First-principles data

- Na2MgZnAs2 [P-4m2]: r²SCAN unit cell dimension a 4.241 Å, unit-cell edge length c 7.104 Å, density ρ 3.711 g/cm^3, mean nearest-neighbour distance 2.755 Å
- La2PdCuGe2 [P-6m2], at 1.5 gigapascals: r2SCAN+SOC mean atomic volume 22.3 Å^3/atom
- FrLaO2 [P6_3/mmc]: HSE03+SOC calculated E_gap 3.80 eV
- Ag3Sn [I4/mmm]: r2SCAN+rVV10 mean atomic volume 18.5 Å^3/atom [expt.: Ag3Sn (Pmmn): volume 18.49 Å³/atom (diffraction)]
- GeSi4C [Imm2]: LDA+SOC density of states within about 0.2 eV of the Fermi energy 0.040 states/eV per atom
- Ca8N2P2TeSe [Amm2]: HSE lowest optical phonon frequency at Γ (imaginary shown as negative) -26.02 cm-1
- TaVCrRu [P4mm]: MACE-MPA-0 (machine-learned potential) elastic stiffness constant C44 86.67 GPa, isotropic Poisson ratio (VRH) 0.314, polycrystalline longitudinal elastic wave velocity vl 5.918 km/s, transverse wave speed cT in a polycrystalline solid 3.081 km/s, θD from the mean sound velocity 424.0 K
- CaTe [P6_3/mmc], at 1.5 gigapascals: LDA mean atomic volume 29.4 Å^3/atom [expt.: CaTe (Fm-3m) at ambient pressure: volume 31.93 Å³/atom (diffraction)]
- HfS3 [P2_1/m], +2% [100] uniaxial strain: rVV10 (remark: without LO-TO splitting) highest optical phonon frequency at Γ 492 cm-1 [expt.: unstrained HfS3 (monoclinic P2_1/m, P21/m): highest zone-centre phonon 524 cm⁻¹ (single crystal, 300 K, Raman)]
- AlBNAs [R3m], -1% biaxial strain in the (11-20) plane: r²SCAN mean atomic volume 12.2 Å^3/atom
- L21 MnPd2In, +1.5% (001) biaxial strain: LAK net magnetic moment μ 1.09 μB per atom
- Ir2Rh2Cu [Cm]: r²SCAN average distance between Ir and its 12 nearest neighbours 2.674 Å, average distance between Rh and its 12 nearest neighbours 2.677 Å
- MgGeN2 [I-42d], -3.6% (110) biaxial strain: M06-SX calculated minimum direct band gap 4.677 eV [expt.: MgGeN2 (Pna21): band gap 4.28 eV (film, optical transmittance)]
- SrAl2Te4 [I422]: PBEsol+D3(BJ) formation energy -0.79 eV atom⁻¹
- InGa4BP6 [P3m1]: GFN1-xTB (tight binding) mean atomic volume 21.2 Å^3/atom
- Heusler FeCo2Ga, +0.75% [111] uniaxial strain: r²SCAN unit cell dimension a 5.680 Å, density ρ 8.826 g/cm^3, mean nearest-neighbour distance 2.454 Å, minimum first-shell distance around Fe 2.454 Å, distance from Fe to its farthest first-shell neighbor 2.475 Å, mean transverse strain ε_trans -0.153 % [expt.: unstrained FeCo2Ga (Fm-3m): a = 5.737 Å (298 K)]